First-principles data

B1 Ca2 Co2 Si1 (No. 71), (100)-plane biaxial strain: -1%; DFT-LDA; density of states within about 0.2 eV of the Fermi energy 0.475 states/eV per atom; strain energy per atom 1.582 meV per atom; average in-plane stress (tensile positive) -1.530 GPa
Al2 Ir1 Pt2 (No. 164), at a pressure of 5 GPa; sX-LDA; density of states within about 0.2 eV of the Fermi energy 0.143 states/eV per atom
Mg1 Rh4 Sr1 (No. 216); r2SCAN+rVV10; density of states within about 0.2 eV of the Fermi energy 1.027 states/eV per atom
InSH (P-6m2); rSCAN; density of states within about 0.2 eV of the Fermi energy 0.264 states/eV per atom; average band velocity magnitude at EF 5.261 10⁵ m/s
RuRh2Pt (I-4m2); r²SCAN; density of states within about 0.2 eV of the Fermi energy 1.169 states/eV per atom; average band velocity magnitude at EF 4.613 10⁵ m/s
V2CGe MAX phase, at a pressure of 6 GPa; WC; density of states within about 0.2 eV of the Fermi energy 0.655 states/eV per atom
Al2 Cu2 Rh1 (No. 156); DFT-LDA; density of states within about 0.2 eV of the Fermi energy 0.410 states/eV per atom
Hf2 Ir1 Ti3 (No. 166); LDA (VWN); density of states within about 0.2 eV of the Fermi energy 1.262 states/eV per atom
rock-salt hafnium nitride (No. 225), -0.8% [111] uniaxial strain; r²SCAN; density of states within about 0.2 eV of the Fermi energy 0.294 states/eV per atom; average band velocity magnitude at EF 11.14 10⁵ m/s; Drude plasma energy ħω_p averaged over directions 9.326 eV; basal-plane Drude plasma energy ħω_p 9.345 eV; Drude plasma energy ħω_p along the c axis 9.287 eV; orientationally averaged ρλ figure of merit 6.592 10⁻¹⁶ Ω m² [experimental value: HfN (Fm-3m): plasma energy 8.09 eV (film, 295 K, Drude-Lorentz fit to published optical spectra), plasma energy 8.01 eV (film, 295 K, Drude-Lorentz fit to published optical spectra)]
C1 Sn1 Sr1 (No. 129); GGA-PBEsol; density of states within about 0.2 eV of the Fermi energy 0.354 states/eV per atom; G_VRH 37.13 GPa; Young's modulus (Voigt–Reuss–Hill average) 90.36 GPa; C11 94.03 GPa; C12 27.91 GPa; C13 26.64 GPa
Al1 Ru1 Zr1 (No. 63); HISS; density of states within about 0.2 eV of the Fermi energy 0.379 states/eV per atom
Co3 Fe4 Ni1 (No. 229); r²SCAN; density of states within about 0.2 eV of the Fermi energy 0.809 states/eV per atom; spin polarisation near the Fermi level -66.97 %; largest atomic spin magnetic moment 3.103 μB
VTi2SiC4 (P3m1), -1.5% uniaxial strain along [11-20]; MS-PBEl; density of states within about 0.2 eV of the Fermi energy 0.285 states/eV per atom
In2 Ni1 Pd1 (No. 123), applied [001]–[100] shear of +4.5%; rev-vdW-DF2; density of states within about 0.2 eV of the Fermi energy 0.415 states/eV per atom; average band velocity magnitude at EF 7.691 10⁵ m/s; strain energy per atom 5.642 meV per atom; shear stress 2.487 GPa
B2 Ga2 N1 Sr1 (No. 139), at a pressure of 5 GPa; r²SCAN; density of states within about 0.2 eV of the Fermi energy 0.186 states/eV per atom
TaAl2Cu (P4/mmm); GGA-PBEsol; density of states within about 0.2 eV of the Fermi energy 0.259 states/eV per atom; average band velocity magnitude at EF 6.501 10⁵ m/s; G_VRH 93.70 GPa; Young's modulus (Voigt–Reuss–Hill average) 233.7 GPa; C11 257.9 GPa; C12 106.7 GPa